Computed values

| compound | space group | system | functional | E_f [eV atom⁻¹] | experiment |
|---|---|---|---|---|---|
| YKSiSe₄ | P2₁ | - | r2SCAN+rVV10 | -1.4 | - |
| VCo₂O₅ | C2/c | - | DFT-HSE06 | -1.8 | - |
| Cs2HgCl4 | I4/mmm | - | r2SCAN+rVV10 | -1.7 | - |
| TcCaO₃ | Pnma | - | DFT-HSE06 | -2.3 | - |
| PdY₂Cs₃Sb₃ | Pmmn | - | r2SCAN+rVV10 | -0.9 | - |
| Bi2MnTe4 | R-3m | - | r2SCAN+rVV10 | -0.3 | - |
| SrSi₂O₂N₂ | Cmc2₁ | - | DFT-r2SCAN | -2.3 | - |
| VCuF₅ | C2/c | - | r2SCAN+U | -2.6 | - |
| ZrAsH | P6₃/mmc | - | DFT-PBE | -0.8 | - |
| lithium bismuthate (LiBiO₃) | Pccn | - | r2SCANh | -1.3 | - |
| Zr₅Cs₂Xe₃S₁₀ | C2/m | - | DFT-r2SCAN | -1.5 | - |
| sodium tetrachlorocobaltate(II) (Na₂CoCl₄) | Fd3̄m | - | r2SCAN+U | -1.6 | - |
| RaB₆ | Pm3̄m | no spin | DFT-PBE | -0.3 | - |
| SO₂Cl₄ | Fdd2 | - | r2SCAN+D4 | -0.5 | - |
| NiFe₂Ta₆ | I4/mcm | - | DFT-r2SCAN | -0.1 | - |
| Mg4ZnO5 | C2/m | - | r2SCANh | -2.7 | - |
| BiNa₂K | Fm3̄m | - | DFT-r2SCAN | -0.5 | - |
| rubidium cadmium trichloride (RbCdCl₃) | Pnma | - | DFT-PBE | -1.5 | formation enthalpy = -856.3 kJ/mol (by solution calorimetry) |
| AuCsCl₃ | P4₂/n | - | r2SCAN+rVV10 | -1.2 | - |
| LiMgScIrO6 | R3 | - | DFT-r2SCAN | -2.2 | - |
| wolframite-type iron(III) vanadate | - | - | r2SCAN+U | -2.0 | FeVO4 (P-1): formation enthalpy = -277.72 kcal/mol (298 K) |
| α-sodium cobalt oxide | - | - | DFT-r2SCAN | -1.6 | - |
| Nb₃Ta₂Si₂B | Ima2 | - | DFT-PBE | -0.7 | - |
| Eu2GaSi3 | P-3m1 | - | DFT-r2SCAN | -0.6 | - |
| aluminium thiophosphate (AlPS₄) | P222 | - | r2SCAN+rVV10 | -0.7 | - |
| PdMg₃ | P6₃/mmc | - | DFT-PBE | -0.4 | - |
| AlGaPd₂Sr | I4mm | - | DFT-r2SCAN | -0.7 | - |
| ScAsO4 | I41/a | - | DFT-r2SCAN | -2.5 | - |
| NaPbO₂H | P4/nmm | - | r2SCAN+rVV10 | -1.4 | - |
| MoUC₂ | Pnma | - | DFT-PBE | -0.3 | - |
| Ba₃Dy₂O₉B₂ | P6₃/mmc | - | DFT-r2SCAN | -3.1 | - |
| Sn2P2S6 | P-31c | - | r2SCAN+rVV10 | -0.3 | - |